DFT-r2SCAN predicts that Pt₃FeLiO₈ (R3̄m, No. 166) has an average volume per atom of 12 A^3/atom.
DFT-r2SCAN gives chalcopyrite AgInSe2 (I-42d) an average volume per atom of 28 A^3/atom. Measurements on AgInSe2 (I-42d) find a volume of 27.00 Å³/atom (diffraction).